Computed values

Calculations on Ga2NP in P3m1, trigonal (-3% biaxial strain in the (0001) plane) with PBE yield an ε_zz (z normal to the (0001) plane) of 1.428 %. With PBEsol, we obtain for Nb3WC2 in Cm, monoclinic (-1% uniaxial strain along [001]) a near-Fermi-level density of states (DOS, window half-width ≈ 0.2 eV) of 0.398 states/eV per atom, a strain energy of 1.755 meV atom⁻¹ and a uniaxial normal stress (compression negative) of -4.004 GPa. With LDA, we obtain for Ni3Sn2Sb2 in Cm, monoclinic a calculated band gap E_g of 0.00 eV. Experimentally, SrZrO3 (Pnma) has a volume of 13.79 Å³/atom (diffraction). Calculations on cubic perovskite SrZrO3 with PBE yield a mean atomic volume of 14.5 Å^3/atom. With PBEsol, we obtain for MgLa6Al in P4/mmm (+3% uniaxial strain along [001], other dimensions held) an average distance from each atom to its closest neighbor of 3.488 angstrom, a min. Mg–1NN distance of 3.501 angstrom and a longest Mg bond length in the first coordination shell of 3.625 angstrom. Calculations on RbCd2BO3F2 in R32, rhombohedral with PBE yield an electron band mass of 0.56 m_e. Calculations on Cu2ScGaO4 in P-3m1, trigonal with r2SCAN yield a formation energy from the elements of -2.02 eV atom⁻¹. With PBE, we obtain for TiMo in Pm-3m, cubic a mean atomic volume of 15.8 Å^3/atom. With GFN1-xTB (tight binding), we obtain for GaAl5As6 in Pmm2, orthorhombic (+3% biaxial strain in the (001) plane, other dimensions held) a strain energy of 16.17 meV atom⁻¹ and an average in-plane stress (tensile positive) of 3.641 GPa. Experiment gives ZrO2 (monoclinic, P21/c) a smallest direct gap of 5.3 eV (electron energy loss spectroscopy). Calculations on cubic ZrO2 in Fm-3m, cubic with HSE06 yield a calculated minimum direct band gap of 5.483 eV. With HSE06, we obtain for Ga5AlAs6 in P3m1 a calculated band gap E_g of 1.52 eV. Calculations on Sc3GaN4 in C2/m with PBEsol yield a lowest ω_opt(Γ) (< 0 if imaginary) of 110.5 1/cm. Calculations on SnReSe4 in P-3m1 with TPSS yield a total magnetic moment per atom of 0.15 Bohr magnetons per atom. With PBEsol, we obtain for Ta2MoHg in Fm-3m, cubic a mean atomic volume of 17.5 Å^3/atom. Calculations on ZrTi3Si4 in Pmm2 with TPSS yield a near-Fermi-level density of states (DOS, window half-width ≈ 0.2 eV) of 0.483 states/eV per atom. With PBE, we obtain for Fe3Co3Zn2C2 in P4mm, tetragonal (+2% biaxial strain in the (001) plane) a total magnetic moment per atom of 0.54 Bohr magnetons per atom.